First-principles data

PBE0@PBE gives GeSnS4 in I-4 a calculated smallest direct gap of 3.774 eV.

PBE gives GaAl2As3 in No. 119 (+3% biaxial strain parallel to (110)) (remark: without LO-TO splitting) a top optical phonon of 365 cm⁻¹.

WC gives Na3Cl2I in P-6m2 a mean electron mass of 0.37 electron masses.

EAM (force field) predicts that AuCu2 in I4/mmm (-0.5% uniaxial strain along [110]) has a volume of 13.4 Å³ per atom.

PBEsol predicts that Li2NaF3 in No. 71 has a mean electron mass of 0.71 electron masses.

PBEsol predicts that InNi2Sb in No. 123 (remark: doubtful) has a density of states within about 0.2 eV of the Fermi level of 0.475 states/eV per atom.

MACE-MPA-0 (machine-learned potential) predicts that Sn2Cd3Pt3 in No. 6 (remark: doubtful: it relaxed to a cell whose proportions differ from the given one's by over 8%) has a lowest optical phonon at the zone centre (negative if imaginary) of 49.83 cm⁻¹.

PBEsol gives MnFe2Si in Fm-3m a volume of 10.5 Å³ per atom. Experimentally, it has a volume of 10.92 Å³/atom (diffraction).